1. Sc2GeBr2 in R-3m, #166: r2SCAN+rVV10 E_exf per unit area 14.1 meV/Å^2
2. zinc-blende BP in F-43m: G₀W₀@r2SCAN minimum direct G0W0 band gap (r2SCAN starting point) 4.52 eV, lowest direct bandgap relative to the fundamental bandgap (one-shot GW from r2SCAN) 2.38 eV; vs measured: BP (F-43m): smallest direct gap = 4.25 eV (film, photo- and electroreflectance)
3. Al2SrS4 in P4/nbm, #125: an estimate of Eu²⁺'s light (r2SCAN+U ΔSCF and a learned potential's force constants, scaled to measurement) Eu²⁺ 5d-4f PL energy (est.) 2.73 eV
4. CeSi in Cmcm, #63: DFT (PBE) D_calc 5.95 g/cm^3, formation energy with respect to competing phases 30 meV atom⁻¹, E_coh 5.12 eV per atom, N(E_F) 2.73 per eV per atom; vs measured: CeSi (Pnma): density = 5.67 g/cm³ (X-ray density)
5. ZnMg2I6 in P-31m, #162: DD-RSH-CAM with spin-orbit coupling computed smallest vertical gap relative to the band gap E_g, both from DD-RSH-CAM 0.14 eV
6. K2Si4O9 in C2, #5: r2SCAN meta-GGA mean atomic volume 16.0 A^3/atom; vs measured: K2Si4O9 (P63/m): volume = 12.00 Å³/atom (diffraction)
7. AlNaK4S4 in I222, #23: HSE06 hybrid DFT computed smallest direct band-gap energy E_g,dir 4.01 eV
8. Na4Y3InO8 in C2: HSE06 hybrid DFT computed VBM–CBM gap 4.96 eV
9. 0.6 µm AlAs film with a doping density of 1 × 10^15 cm^-3: DFT (PBEsol) energy above the parent binary compounds 0.0 meV atom⁻¹
10. SnNi4Ge3 in Pmn21, #31: r2SCAN meta-GGA computed VBM–CBM gap 0.00 eV
11. ScPa3 in Pm-3m, #221, (111) surface plane: DFT (PBE) electron work function 3.49 eV
12. IrGa in P213: r2SCAN meta-GGA D_calc 15.15 g/cm^3, formation energy with respect to competing phases 20 meV atom⁻¹, E_coh 5.40 eV per atom, N(E_F) 0.32 per eV per atom
13. V2Au4Al2C in P-3m1: r2SCAN meta-GGA magnetic moment per atom 0.00 μB per atom
14. VTh2N3 in Immm, #71, (013) surface plane: r2SCAN meta-GGA E_surf 1.58 J/m^2
15. Ru3PrB2 in P6/mmm, #191: r2SCAN meta-GGA (remark: 4f moments left out) magnetic moment per atom 0.00 μB per atom
16. Y3Rh2Cu2Zn4 in Immm: r2SCAN meta-GGA heat of formation -0.48 eV per atom